DFT results

In$_{4}$AlAsSb$_{4}$ [R3m, rhombohedral], -0.5% (0001) biaxial strain
functional: r²SCAN
V/N: 32 Å³ per atom

CuAl2-type Ta$_{2}$Ni [I4/mcm, tetragonal]
functional: r²SCAN
V/N: 15 Å³ per atom
experimental value: volume 15.55 Å³/atom (diffraction)

C28H32ZnO9 [C2]
functional: r2SCAN+D3(BJ)
V/N: 9 Å³ per atom

B$_{7}$N$_{2}$P$_{5}$ [I$\bar{4}$m2, tetragonal]
functional: PBEsol
V/N: 10 Å³ per atom

Ba$_{2}$PdNiSb$_{2}$ [P$\bar{6}$m2, hexagonal]
functional: MACE-MPA-0 (machine-learned potential)
V/N: 29 Å³ per atom

Ru$_{3}$ZnSi$_{2}$ [P4/mmm, tetragonal]
functional: PET-OMat-S (machine-learned potential)
V/N: 13 Å³ per atom

Hf$_{2}$Sn [I4/mmm, tetragonal], -1.5% (001) biaxial strain
functional: HSE06
V/N: 21 Å³ per atom

In$_{5}$GaAlN$_{7}$ [R3m, rhombohedral], -0.5% uniaxial strain parallel to [0001]
functional: PBEsol
V/N: 11 Å³ per atom

Ti$_{4}$B$_{3}$C [Pm$\bar{3}$m, cubic]
functional: r²SCAN
V/N: 11 Å³ per atom

CoPt$_{4}$Ni$_{3}$Si$_{4}$ [Pm, monoclinic], -3% (001) biaxial strain
functional: r²SCAN
V/N: 12 Å³ per atom

CaCoNiGe$_{2}$ [P4$_{2}$/mmc, tetragonal]
functional: PBEsol
V/N: 16 Å³ per atom

Ga5Al3N5As3 [Pm]
functional: PBEsol
V/N: 15 Å³ per atom